DFT results

## NaLi2In3Se3S3 [Cm]
HSE06 with spin-orbit coupling where it matters, over all directions results
electron effective mass m*: 0.40 mₑ

## ZnBeS2 [P-4m2]
r2SCAN meta-GGA results
electronic dielectric permittivity ε_el (r2SCAN meta-GGA): 5.21

## RbSnGe2As3 [Pnma]
r2SCAN meta-GGA results
atomic volume: 29.5 Å^3/atom

## Gd2W3O12 [P213], window: 770 1250
r2SCAN meta-GGA results
strongest IR peak position (770–1250 cm⁻¹): 823 1/cm
maximum IR mode intensity (770–1250 cm⁻¹): 8281 km/mol per formula unit
volume-normalized sum of IR mode intensities from 770 to 1250 cm⁻¹: 32.58 km/mol per Å³
IR intensity ratio I_max(770–1250 cm⁻¹)/I_total(full spectrum): 57 %
highest Γ-point phonon frequency without LO–TO splitting: 1010 1/cm

## Sr3WO6 [P1]
r²SCAN+U results
calculated density: 6.29 g/cm^3
energy above the lowest-energy combination of other phases: -35 meV atom⁻¹

## Li2CuP [F-43m]
r²SCAN+rVV10 results
absolute ratio of negative- to positive-Grüneisen mode contributions to thermal expansion at 300 K, calculated with r²SCAN: 0.00 %
Young's modulus times the square of the dispersion-corrected r2SCAN mean linear thermal expansion coefficient at 300 K: 89.0 J/(m³ K²)

## GaSi4As [P2_12_12_1]
r²SCANh results
computed E_g^dir: 1.47 eV

## GaOCl [Pbca]
HSE06 hybrid DFT results
atomic volume: 22.4 Å^3/atom

## BaZrN2 [P4/nmm], temperature: 300, bands: hse06, carriers: electrons, doping: 19
AMSET without the carriers' screening of phonons (r²SCAN's bands fitted to HSE06's, with spin-orbit coupling) results
AMSET-calculated electron mobility μ_e at 300 K: 57 cm²/(V s)
AMSET electron mobility along the second-best axis at 300 K: 86 cm²/(V s)
polar optical phonon (POP) fraction of intrinsic electron scattering at 300 K: 82 %
inverse electron lifetime due to polar phonons in the impurity-free crystal at 300 K: 75.6 per ps
μ_e (n = 10¹⁹ cm⁻³, 300 K, AMSET): 44 cm²/(V s)
σ (AMSET, n_e = 10¹⁹ cm⁻³, T = 300 K): 70 S/cm

## PtTi2O6 [P4_2/mnm], temperature: 300
Boltzmann equation in PET-MAD, on a structure that the potential relaxed and DFT didn't results
mean relative phonon linewidth at 300 K (BTE, machine-learning potential): 9.38 %

## Ca2Pb3O8 [C2/m]
r2SCAN meta-GGA results
incompressibility: 45 GPa

## In2Se3 [P2_1]
r²SCAN+rVV10 results
net magnetic moment μ: 0.00 μB per atom

## TiTaO4 [P2/c]
r2SCAN meta-GGA results
calculated density: 7.23 g/cm^3
cohesive energy of the solid: 7.14 eV/atom
total density of states (TDOS) at E_F: 0.037 per eV per atom

## Y4ON3 [Pm-3m]
r2SCAN meta-GGA results
formation energy from the elements: -2.30 eV/atom

## Tl2SiTe3 [P2_1/c], temperature: 600, bands: hse06, carriers: electrons, doping: 19
derived from AMSET without the carriers' screening of phonons (r²SCAN's bands fitted to HSE06's, with spin-orbit coupling), and from the phonons' Boltzmann equation (r²SCAN+rVV10) results
maximum n-type thermoelectric figure of merit at 600 K (κ_L scaled from 300 K): 1.29

## K3CuCd2O4 [P2_1/c], temperature: 300
Boltzmann equation in PET-MAD, on a structure that the potential relaxed and DFT didn't results
mean LTC at 300 K (phonon Boltzmann equation, machine-learned force field): 1.07 W/m-K
highest principal lattice thermal conductivity at 300 K from the Peierls–Boltzmann equation with a machine-learned force field: 1.37 W/m-K
phonon thermal conductivity κ_ph in the direction where it is lowest, from the Boltzmann equation with an ML potential at 300 K: 0.88 W/m-K
lattice thermal conductivity anisotropy ratio κ_max/κ_min at 300 K (BTE, machine-learned potential): 1.56
mean lattice contribution to the thermal conductivity at 300 K with all elements monoisotopic (Boltzmann equation, machine-learnt potential): 1.08 W/m-K
mean relative phonon linewidth at 300 K (BTE, machine-learning potential): 7.39 %

## CaNb2O6 [P-3]
PBE0 results
atomic volume: 13.3 Å^3/atom
experiment: CaNb2O6 (Pbcn): volume 12.41 Å³/atom (diffraction)

## Ba2Sn [C2/m], (20-1) surface
r2SCAN meta-GGA results
surface formation energy: 0.48 J/m2

## Be2Ge5N8 [Pmn2_1], temperature: 300
Boltzmann equation in the hybrid HSE06 results
κ_l,avg (HSE06, T = 300 K): 49.8 W/m-K
lowest principal lattice thermal conductivity (LTC) at 300 K from an HSE06 phonon BTE calculation: 36.41 W/m-K
HSE06 Boltzmann-transport lattice thermal conductivity anisotropy (highest/lowest direction) at 300 K: 1.58
HSE06-BTE average phonon linewidth normalized by frequency at 300 K: 0.29 %
proportion of lattice thermal conductivity due to interband phonon tunnelling at 300 K (Boltzmann transport, HSE06): 0.40 %

## TlNbO3 [R3m]
r2SCAN meta-GGA results
atomic volume: 13.9 Å^3/atom

## GaAl4As5 [P3m1], temperature: 300, grain: 1000
Boltzmann equation in r²SCAN+rVV10 results
isotropic average of the lattice thermal conductivity tensor at 300 K (Boltzmann transport, r2SCAN meta-GGA): 45.59 W/m-K
minimum principal component of κ_ph(300 K) from the BTE at the r²SCAN level: 29.22 W/m-K
r2SCAN Boltzmann-transport lattice thermal conductivity anisotropy (highest/lowest direction) at 300 K: 1.84
average relative linewidth ⟨Γ/ω⟩ at 300 K from the r2SCAN phonon Boltzmann equation: 0.30 %
ratio of coherence conductivity κ_c to total lattice thermal conductivity κ_L at 300 K (BTE with the r2SCAN functional): 0.17 %
isotropically averaged lattice contribution to the thermal conductivity at 300 K for a crystallite size of 1000 nm (Boltzmann equation, r2SCAN functional): 33.40 W/m-K

## Sc2Cd2O [P-3m1]
r²SCAN+rVV10 results
incompressibility: 94 GPa

## NbMoN [P4/nmm]
r2SCAN meta-GGA results
atomic volume: 12.4 Å^3/atom

## Ba2Zn5O7 [Cmc2_1]
r2SCAN meta-GGA results
formation energy from the elements: -1.96 eV/atom